Computed values

Formula & Symmetry & Case & Method & Remark & Static dielectric constant ε$_0$ & measured \\
\hline
Mg$_4$S$_2$SeTe & P3m1 & +1% biaxial strain parallel to (0001) & DFT (PBEsol) & - & 7.8 & - \\
RbLiSe & P4/nmm & +1.2% strain applied along the [100] axis & DFT (PBEsol) & - & 8.6 & - \\
LiNbSe$_3$ & R$\bar{3}$ & - & DFT (PBEsol) & doubtful & 114.5 & - \\
rock-salt TlCl & Fm$\bar{3}$m & -2% biaxial strain parallel to (110) & DFT (PBEsol) & - & 18.8 & unstrained TlCl (Pm-3m): static permittivity 32 \\
cubic Na$_3$SbSe$_4$ & - & P = 4.5 GPa & DFT (PBEsol) & doubtful & 12.3 & - \\
ZnSiO$_3$ & Ibam & - & DFT (r2SCAN) & doubtful: a label or description may not fit the structure that was computed & 5.4 & - \\
Rb$_2$KCu$_3$As$_2$ & R$\bar{3}$m & - & DFT (PBEsol) & - & 13.4 & - \\
B1 KBr & - & +3% strain applied along the [111] axis & DFT (PBEsol) & - & 5.4 & unstrained KBr (Fm-3m): static permittivity 4.88 (300 K) \\
NaScTi2O6 & R3 & - & DFT (PBEsol) & - & 34.5 & - \\
XeC$_2$O$_4$F$_2$ & C2/m & - & r²SCAN+D3(BJ) & - & 2.7 & - \\
Li3BrI2 & Imm2 & - & DFT (PBEsol) & - & 5.0 & - \\
Ba2YNbO6 & Fm-3m & +0.5% uniaxial strain along [111] & DFT (PBEsol) & - & 83.0 & unstrained Ba2YNbO6 (Fm-3m): static permittivity 29 (ceramic, 300 K, at 4.9 GHz) \\
HfSn$_2$GeO$_8$ & Cmmm & - & DFT (PBEsol) & - & 17.3 & - \\
HfSiO$_4$ & F$\bar{4}$3m & +2.4% strain applied along the [110] axis & DFT (PBEsol) & - & 3.9 & unstrained HfSiO4 (amorphous): static permittivity 11 \\
Na$_2$H$_4$ScO$_4$Cl & P4/nmm & - & DFT (PBEsol) & - & 7.4 & - \\
wurtzite AlP & P6$_3$mc & -1.5% biaxial strain parallel to (0001) & DFT (PBEsol) & - & 10.5 & unstrained AlP (F-43m): static permittivity 9.8 (300 K) \\
CaO$_6$Br$_2$ & C2/c & - & DFT (PBEsol) & - & 11.9 & - \\
anatase TiO$_2$ & - & -2% biaxial strain parallel to (001) & DFT (PBEsol) & - & 36.2 & unstrained TiO2 (anatase, I41/amd): static permittivity 31 \\
Sr2TeI2 & R-3m & - & PBEsol+D3(BJ) & - & 7.4 & - \\
RbMgAgTe$_2$ & I$\bar{4}$m2 & - & DFT (PBEsol) & - & 11.5 & - \\
dolomite (CaMgC$_2$O$_6$) & - & +0.8% strain applied along the [11$\bar{2}$0] axis & DFT (r2SCAN) & - & 7.5 & unstrained CaMgC2O6 (dolomite, R-3): static permittivity 6.8 (at GHz frequency) \\
RbReO4 & I41/a & +1% biaxial strain in the (100) plane & DFT (r2SCAN) & - & 4.9 & - \\
PbSrSTe & R3m & - & DFT (PBEsol) & - & 26.0 & - \\
Li$_3$GaN$_2$ & Ia$\bar{3}$ & - & DFT (r2SCAN) & - & 10.7 & - \\
SrPbHgO$_2$Cl$_2$ & Cm & - & DFT (PBEsol) & - & 15.9 & - \\
BiSbO4 & Cmc21 & - & DFT (PBEsol) & - & 48.1 & BiSbO4 (C2/c): static permittivity 19.3 (powder, microwave dielectric measurement) \\
AgBiF4 & Pmn21 & - & DFT (PBEsol) & - & 28.8 & - \\
Li$_6$UO$_6$ & R$\bar{3}$m & +3% [1$\bar{1}$00] uniaxial strain, lateral dimensions fixed & DFT (PBEsol) & - & 7.2 & - \\
Cs$_2$PdH$_6$ & Fm$\bar{3}$m & - & DFT (PBEsol) & - & 6.0 & - \\
NaBeAs & P6$_3$/mmc & +1% biaxial strain parallel to (10$\bar{1}$0) & DFT (PBEsol) & doubtful & 12.5 & - \\
Sr$_2$IrH$_5$ & I4mm & - & DFT (PBEsol) & doubtful & 14.0 & - \\
scheelite-type CaMoO$_4$ & I4$_1$/a & -1% biaxial strain parallel to (001) & DFT (PBEsol) & - & 11.7 & unstrained CaMoO4 (scheelite, tetragonal, I41/a): static permittivity 10.79 (ceramic, microwave dielectric measurement) \\